DFT results

compound & symmetry & case & observed & theory & remark & calculated smallest direct gap [eV] \\
\hline
rutile (TiO$_2$) & - & +1.5% biaxial strain in the (001) plane & unstrained TiO2 (rutile, P42/mnm): smallest direct gap = 3.2 eV & GFN1-xTB (tight binding) & - & 1.528 \\
anhydrite (CaSO$_4$) & Cmcm & -2.4% biaxial strain in the (001) plane & - & GGA-PBEsol & - & 6.812 \\
SnSi5Ge6 & Cm & - & - & GFN1-xTB (tight binding) & - & 0.521 \\
Ga4Al4NP7 & Cm & - & - & HSE06@PBE & - & 0.916 \\
monoclinic RbOH & P2$_1$/m & - & - & PBE0@PBE & - & 5.769 \\
orthorhombic PbBr$_2$ & Cmce & - & PbBr2 (Pnma): band gap = 4.1 eV (8 K, two-photon excitation spectroscopy) & LAK & - & 3.127 \\
1T-SnSe$_2$ & - & - & smallest direct gap = 1.62 eV (CdI2 type, single crystal, 300 K, forbidden direct transitions, optical absorption edge) & r2SCAN+D3(BJ) & - & 1.473 \\
tetragonal SrCaPb$_2$O$_6$ & I$\bar{4}$2m & - & - & DFT-LDA & - & 0.306 \\
Ag5NS4Cl2 & Amm2 & - & - & HSEsol & - & 1.801 \\
monoclinic YGa$_2$AlN$_4$ & Pm & - & - & LAK & - & 2.671 \\
Y2HfTiO7 & Cm & at 2.5 GPa & - & r2SCAN0 & - & 5.452 \\
tetragonal SnZrSe$_4$ & I$\bar{4}$ & - & - & HSE06@PBE & - & 2.084 \\
rhombohedral CdTiO$_3$ & - & - & CdTiO3 (R-3): band gap = 4.0 eV (film, 151.04 nm, UV-Vis transmission) & HSE & - & 4.612 \\
tetragonal Ba$_2$ZrPbO$_6$ & P4/mmm & at 2.5 GPa & - & r²SCAN & - & 1.423 \\
monoclinic ordered SnSe$_{1.25}$S$_{0.75}$ & Cm & -0.5% uniaxial strain along [100] & - & HSE06@PBE & - & 1.059 \\
wurtzite GeC & P63mc & - & - & rSCAN & - & 3.273 \\
orthorhombic Pb$_2$ZrTiO$_6$ & Pmm2 & +0.5% biaxial strain in the (100) plane & - & GGA-PBEsol & - & 2.246 \\
ScGe2SbTe5 & P3m1 & - & - & PBE0 & - & 1.276 \\
monoclinic SnCdZn$_2$O$_4$ & Pm & - & - & HSE06@PBE & - & 2.663 \\
La4N2Se3 & Pnnm & - & - & HSE & - & 2.204 \\
rhombohedral MgCdZn$_3$Se$_5$ & R3m & on the lattice of MgCdZn3S5 & - & RPBE & - & 1.847 \\
orthorhombic Cd$_4$HgSe$_2$Te$_3$ & Imm2 & -0.5% biaxial strain in the (100) plane & - & GGA-PBE & doubtful: the gap is so narrow that the bands may be crossed or inverted & 0.086 \\
β-BiI & - & started as C2/m (form 1) & band gap = 0.14 eV (ARPES on cleaved) & r2SCAN+D3(BJ) & - & 0.820 \\
monoclinic BaPb$_7$Zn$_4$S$_{12}$ & Pm & - & - & DFT-LDA & - & 1.430 \\
cubic NaCsGeCl$_6$ & F$\bar{4}$3m & +1.6% biaxial strain in the (110) plane, other dimensions held & - & GGA-PBEsol & - & 1.467 \\
trigonal TiSiC$_2$ & P3m1 & on the lattice of NbSiC2 & - & GGA-PBEsol & - & 1.277 \\
Rb2PbSeSO6 & R-3m & on the lattice of Rb2CdSeSO6 & - & HSE & - & 4.847 \\
trigonal InAl$_2$Sb$_3$ & P3m1 & on the lattice of InGa2Sb3 & - & rev-vdW-DF2 & - & 0.457 \\
MgZn3Se4 & P3m1 & +4.5% biaxial strain in the (0001) plane & - & r²SCAN & - & 1.518 \\
WMoS3Se & P3m1 & -1.5% uniaxial strain along [0001] & - & PBE+D3(BJ) & - & 1.125 \\
orthorhombic SnSiO$_3$ & Amm2 & - & - & B3LYP & - & 4.199 \\
tetragonal Ag$_4$FCl$_3$ & P4/mmm & - & - & PW91 & - & 2.010 \\